First-principles data

GFN1-xTB (tight binding) gives trigonal CN₂Ti₃ [P-3m1] (biaxially strained by +1% in the (0001) plane) an average volume per atom of 9.5 Å³ per atom.
optB88-vdW gives orthorhombic HfO₄Sn [Cmmm] (+2.4% [100] uniaxial strain) an average volume per atom of 12.8 Å³ per atom.
WC predicts that rock-salt LaTe [Fm-3m] has an average volume per atom of 32.8 Å³ per atom. In the lab, LaTe (Fm-3m) shows a volume of 33.32 Å³/atom (diffraction).
SCAN gives SnSi2C3 [I-4m2] (-1.2% biaxial strain in the (001) plane) an average volume per atom of 11.9 Å³ per atom.
GGA-PBE predicts that orthorhombic Fe₂Ge₇Sm₃ [Cmmm] has an average volume per atom of 19.2 Å³ per atom.
MACE-MPA-0 (machine-learned potential) gives hexagonal GaInLi₂ [P6₃/mmc] (under 2 GPa) an average volume per atom of 19.3 Å³ per atom.
PET-OMAD-S (machine-learned potential) predicts that HfNbCN [P4/mmm] has an average volume per atom of 11.3 Å³ per atom.
GGA-PBEsol predicts that trigonal Cu₃Ni₅Sn₄ [P3m1] has an average volume per atom of 13.9 Å³ per atom.
GGA-PBEsol gives tetragonal Br₂Ca₄NSb [I-4m2] an average volume per atom of 25.9 Å³ per atom.
PBE+D3(BJ) predicts that chalcopyrite copper gallium diselenide (-1% [001] uniaxial strain) has an average volume per atom of 21.7 Å³ per atom. Experiment gives unstrained CuGaSe2 (I-42d) a volume of 21.76 Å³/atom (293 K, diffraction).
r²SCAN predicts that tetragonal HfLaNaO₆Sn [I-4] (-1.6% [110] uniaxial strain) has an average volume per atom of 12.9 Å³ per atom.
rVV10 predicts that rhombohedral iron(III) bromide (FeBr₃) [R-3] (biaxially strained by -2.4% in the (0001) plane) has an average volume per atom of 26.1 Å³ per atom.